Computed values

formula & symmetry & system & method & remark & result & measured \\
\hline
HfB2O5 & P21/c & - & optB88-vdW & - & c33 438 GPa; c44 150 GPa; c66 130 GPa & - \\
Heusler Co2TiSn & Fm-3m & - & r2SCAN+D3 & - & E_form -0.41 eV/atom & formation enthalpy -154 kJ/mol (powder, 298 K, high-temperature direct synthesis calorimetry) \\
Na3VB6O13 & P212121 & - & PBEsol & - & mean atomic volume 10.7 Å³/atom & volume 10.77 Å³/atom (273 K, diffraction) \\
Sc3CrO6 & R-3 & - & PBE0 & without LO-TO splitting & highest optical phonon frequency at Γ 710 cm-1 & - \\
K3CdB5O10 & P21/c & - & BLYP & it relaxed far from the starting structure & mean atomic volume 15.5 Å³/atom & volume 13.75 Å³/atom (296 K, diffraction) \\
cubic Y2O3 & Ia-3 & - & r²SCAN & - & lattice parameter along the a axis 10.610 Å & a = 10.604 Å (cubic, X-ray diffraction) \\
CePO4 & P21/c & - & RPBE & - & mean atomic volume 13.4 Å³/atom & volume 12.50 Å³/atom (diffraction) \\
Cu2ZnSiS4 & Pmn21 & - & revPBE+D3 & - & E_form -0.55 eV/atom & - \\
spinel mercury chromium sulfide & - & structure relaxed at the r²SCAN level & HISS & - & theoretical band gap 1.47 eV & optical gap 1.4 eV (spinel, 298 K) \\
neodymium orthoferrite perovskite & - & - & HSE06+D3 & - & mean atomic volume 11.6 Å³/atom & volume 11.82 Å³/atom (293 K, diffraction) \\
Pb3BiV3O12 & Cc & structure relaxed at the r²SCAN level & r2SCANh & - & theoretical direct band gap 3.69 eV & - \\
chalcopyrite copper iron sulfide & - & - & BEEF-vdW & - & theoretical direct band gap 0.44 eV & CuFeS2 (I-42d): smallest direct gap 0.76 eV (film, spectroscopic ellipsometry) \\
yttrium nickel borocarbide & I4/mmm & - & revPBE & - & effective isotropic shear modulus μ 72.6 GPa; isotropic Young's modulus 191 GPa; polycrystalline Poisson's ratio ν 0.318; c11 268 GPa; c12 129 GPa; c13 130 GPa & C11 284 GPa (300 K, time of flight), C12 157 GPa (300 K, ultrasound), C13 125 GPa (300 K, ultrasound) \\
spinel LiTi2O4 & - & - & LDA & - & longitudinal velocity of sound 7.91 km/s; shear-wave speed 4.31 km/s; Debye temperature (ΘD) 659 K & Debye temperature 657 K (normal spinel, ceramic, calorimetric, specific heat) \\
mercurous chloride & I4/mmm & - & optB86b-vdW & - & lattice parameter along the a axis 4.472 Å; unit-cell edge length c 11.019 Å & a = 4.47, c = 10.91 Å (D3_1 type) \\
chalcopyrite MgSiP2 & I-42d & - & SCAN & - & theoretical band gap 1.62 eV & band gap 2.03 eV (chalcopyrite, 298 K, pseudodirect, E perpendicular to c, photoconductivity) \\
α-titanium & P63/mmc & - & OFR2 & - & c33 208 GPa; c44 52.9 GPa; c66 55.4 GPa & C33 181 GPa (hcp), C44 47 GPa (hexagonal, single crystal, 298 K), C66 35.2 GPa (single crystal) \\
CuAl2-type iron digermanide & - & - & r²SCAN & - & E_form 0.10 eV/atom & - \\
chalcopyrite ZnGeAs2 & I-42d & - & BLYP & - & c33 80.8 GPa; c44 43.7 GPa; c66 42.5 GPa & - \\
tetraindium tritelluride & Pnnm & - & r2SCAN, corrected for spin-orbit coupling & - & E_form -0.39 eV/atom & formation enthalpy -235.5 kJ/mol (powder, 298.15 K, bomb calorimetry of the reaction with Te to InTe) \\
Hg3AsS4Br & P63mc & on the r2SCAN structure & HISS & - & theoretical direct band gap 3.01 eV & - \\
defect chalcopyrite mercury gallium selenide & I-4 & - & r²SCAN & - & E_form -0.61 eV/atom & - \\
Na2IrO3 & C2/m & - & LAK & - & magnetization M 0.17 μB per atom & - \\
potassium trimolybdate & C2/c & - & B3LYP & - & mean atomic volume 17.9 Å³/atom & volume 16.02 Å³/atom (diffraction) \\
cristobalite-type BPO4 & I-4 & on the r2SCAN structure & r2SCAN with independent particles and r2SCAN's gap, at 589 nm & - & refr. index 1.63; refractive index anisotropy (Δn) 0.0137 & refractive index 1.597 (high-cristobalite type, at 589 nm, mean index), size of the birefringence 0.0056 (at 589 nm) \\
infinite-layer LaNiO2 & - & - & r2SCAN0 & - & c33 259 GPa; c44 62.6 GPa; c66 109 GPa & - \\
YNiAl & P-62m & - & PBE+D3 & - & lattice parameter along the a axis 6.944 Å; unit-cell edge length c 3.801 Å & a = 7.039 Å (single crystal, single-crystal X-ray diffraction) \\
monoclinic copper germanium sulfide & - & - & PBE0 & - & Debye temperature (ΘD) 356 K & Debye temperature 254 K (300 K) \\
trigonal lithium hexafluorozirconate & - & - & PBE & - & maximum phonon frequency at Γ with the non-analytical term correction 599 cm-1 & - \\
Pb2NbO2(SeO3)2Cl & P21 & - & HSE06 & - & theoretical band gap 3.61 eV & Pb2NbO2(SeO3)2Cl (monoclinic): band gap 3.67 eV \\
YAG (YAG) & Ia-3d & - & SCAN & - & bulk modulus K 189 GPa & bulk modulus 185 GPa (garnet, single crystal) \\
columbite-type nickel niobate & - & - & AM05 & - & lattice parameter along the a axis 13.950 Å; unit-cell parameter b 5.656 Å; unit-cell edge length c 4.996 Å & a = 14.032, b = 5.687, c = 5.033 Å (diffraction, on the paper's own axes) \\